Simulation summary

PET-OMat-S (machine-learned potential) predicts that Mo3Mn3IrPd in Pm, no. 6 (remark: without LO-TO splitting) has a highest Γ-point phonon frequency of 268 1/cm.
PET-OMat-S (machine-learned potential) gives a nanosheet of molybdenum ditelluride (MoTe2) (under an in-plane biaxial strain of +2.4%) (remark: without LO-TO splitting) a highest Γ-point phonon frequency of 284 1/cm.
r2SCAN gives ZrCuSi2 in P4/nmm (remark: without LO-TO splitting) a highest Γ-point phonon frequency of 359 1/cm.
PBEsol gives ordered Hg0.25Zn0.75S in P3m1, no. 156 (remark: without LO-TO splitting) a highest Γ-point phonon frequency of 338 1/cm.
PBEsol predicts that ZrSiN2O in Cc (remark: without LO-TO splitting) has a highest Γ-point phonon frequency of 1003 1/cm.
RPBE+D3 predicts that ordered GaSe0.5S0.5 in P-3m1, no. 164 (remark: without LO-TO splitting) has a highest Γ-point phonon frequency of 337 1/cm. As measured, GaSe0.5S0.5 (alloy, layered hexagonal, P63/mmc) has a highest zone-centre phonon of 340 cm⁻¹ (Raman spectroscopy).
PBEsol gives Zn3SeTe2 in I-4m2, no. 119 (under uniaxial strain of -1.2% in the [001] direction) (remark: without LO-TO splitting) a highest Γ-point phonon frequency of 205 1/cm.
PET-MAD-S 1.6 (machine-learned potential) gives AuSbAsI in R3m, no. 160 (remark: without LO-TO splitting) a highest Γ-point phonon frequency of 181 1/cm.